crystal & symmetry & system & functional & result & measured \\
\hline
VO$_{2}$(B) & C2/m, No. 12 & (100)-plane biaxial strain: +1% & MACE-MPA-0 (machine-learned potential) & strain energy E$_{s}$ 1.537 meV atom⁻¹; half-trace of the in-plane stress tensor (compression negative) 2.012 GPa & - \\
Sb$_{2}$S$_{3}$ & - & ultrathin sheet, at the lattice parameters of Sb$_{2}$Se$_{3}$ & HSE06@PBE & ionisation energy 5.9 eV & - \\
Sr$_{2}$ZrNbO$_{6}$ & P4/mmm, No. 123 & - & LDA & near-Fermi-level density of states (DOS, window half-width ≈ 0.2 eV) 0.207 states/eV per atom & - \\
TaNbCN & Pmm2 & +2% uniaxial strain along [010] & r²SCAN & a-axis length 2.859 angstrom; cell length b 3.067 angstrom; c 5.150 angstrom; mass density 11.03 g/cm³; mean NN distance 2.239 angstrom; shortest Nb nearest-neighbour distance 2.235 angstrom & - \\
NiMnSb & I$\bar{4}$m2, No. 119 & at the lattice parameters of CuMnSb & vdW-DF-cx & magnetic moment 0.0 Bohr magnetons per atom & unstrained NiMnSb (F-43m): saturation moment per atom 1.283 μB \\
ordered CdSe$_{0.5}$S$_{0.5}$ & P$\bar{4}$m2, No. 115 & under uniaxial strain of +2% in the [100] direction & CHGNet 0.3.0+D3(BJ) (machine-learned potential) & cell volume per atom 27 Å³ per atom & - \\
Ru2CoSn & Pm-3m & - & SevenNet-l3i5 (machine-learned potential) & compression modulus 206 GPa & - \\
CdZn$_{2}$O$_{3}$ & Imm2, No. 44 & - & PBE & mass density 5.852 g/cm³; mean NN distance 2.036 angstrom; a-axis length 3.366 angstrom; cell length b 10.20 angstrom; c 4.816 angstrom; average distance from the Cd site to its 4 nearest neighbors 2.227 angstrom & - \\
double perovskite ScBa$_{2}$TaO$_{6}$ & - & P4/mmm ordering, 100% unlike pairs & PBE & calculated band gap 3.0 eV & ScBa2TaO6 (Fm-3m): band gap 4.66 eV (powder, diffuse reflectance) \\
Al$_{2}$V$_{3}$Mo$_{3}$ & Pmm2, No. 25 & - & PET-OMat-S (machine-learned potential) & cell volume per atom 15 Å³ per atom & - \\
rutile TiO2 & P42/mnm & - & LDA (VWN) & calculated band gap 1.8 eV & band gap 3.0 eV (rutile, bulk) \\
Hf$_{2}$Ti$_{2}$VN$_{5}$ & I4/mmm, No. 139 & (001)-plane biaxial strain: +2% & LAK & near-Fermi-level density of states (DOS, window half-width ≈ 0.2 eV) 0.487 states/eV per atom & - \\
Ag$_{3}$Ni & Pm$\bar{3}$m, No. 221 & - & rSCAN & calculated band gap 0.0 eV & - \\
InBP$_{2}$ & R3m, No. 160 & - & PBE & cell volume per atom 19 Å³ per atom & - \\
double perovskite Ba$_{2}$AgO$_{6}$I & - & under 6 GPa pressure & PBEsol & a-axis length 8.277 angstrom; mass density 7.091 g/cm³; mean NN distance 2.141 angstrom; shortest Ba nearest-neighbour distance 2.931 angstrom; maximum first-shell Ba–neighbour separation r$_{max}$ 2.931 angstrom; (V − V$_{0}$)/V$_{0}$ -4.920 % & - \\
K$_{4}$HgCS & R3m, No. 160 & (0001)-plane biaxial strain: +2% & PBEsol & relative change in the (0001) interplanar spacing -0.776 % & - \\